Simulation summary

HSE06 gives beta-quartz SiO2 a computed band gap of 7.56 eV. When SiO2 (quartz, P3121) is measured, the band gap is 9.0 eV (approximate).
PBE predicts that FePt3 (space group P4/mmm) (remark: doubtful: it includes the strain energy of another functional's geometry) has a formation energy of -0.22 eV/atom. As measured, FePt3 (Pm-3m) has a formation enthalpy of -82.78 kJ/mol (high-temperature direct synthesis calorimetry).
PBEsol0 gives NiBi2SnO6 (space group R3) a net magnetic moment of 0.20 μB/atom.
WC gives MgH2 (space group Pa-3) a computed smallest direct gap of 3.325 eV.
PBE predicts that ordered Sn0.25Si0.75O2 (space group C2/m) (uniaxial [010] strain of -2%) has a longest distance from Sn to its first shell of neighbours of 2.075 Å and a mean transverse strain of 0.703 %.
GW (G0W0@PBEsol) gives YTaO4 (space group I-4m2) a computed smallest direct gap of 4.721 eV. In experiments on YTaO4 (C2/c), the optical gap is 5.0 eV (single crystal, absorption edge from Tauc plots of polarized transmittance).
PBE+U gives Fe3Tl3Ge2O7 (space group P-1) a net magnetic moment of 0.00 μB/atom.
PBEsol gives SnPbGe2 (space group R3m) (+0.5% uniaxial strain along [0001]) a density of states within about 0.2 eV of the Fermi level of 0.136 states/eV per atom.
PBE gives a freestanding sheet of BSb an ionization energy of 4.51 eV.
PBEsol gives Si2CGe (space group Pm) a volume of 15.3 Å³/atom.
vdW-DF-cx predicts that FeCr2S4 (space group Fd-3m) (at 5 gigapascals) has a density of states within about 0.4 eV of the Fermi level of 0.504 states/eV per atom, a spin polarisation near the Fermi level of 79.93 % and a largest spin moment on one atom of 2.869 μB. Experimentally, FeCr2S4 (Fd-3m) has an ordered moment of 4.2 μB (for Fe, at 4.2 K, by neutron diffraction, on a powder).
MACE-MPA-0 (machine-learned potential) predicts that V2NbCN2 (space group Pm) has a shear modulus (Hill average) of 77.56 GPa and a Young's modulus (Hill average) of 212.3 GPa.
PBE gives ZrTi2Si2Ge (space group Cmmm) (at 5 GPa) a volume of 15.7 Å³/atom.
LDA gives HfSi (space group Cmmm) a formation energy of -0.55 eV/atom. Measurements on HfSi (Pnma) find a formation enthalpy of -142 kJ/mol, or -0.737 eV/atom (298 K).
PBEsol predicts that La2Cu2I (space group P-6m2) (at the lattice parameters of La2Ni2I) has a density of states within about 0.2 eV of the Fermi level of 0.800 states/eV per atom.
PBE gives La2Zn17 (space group R-3m) a volume of 16.9 Å³/atom. Measurements on it find a volume of 16.89 Å³/atom (diffraction).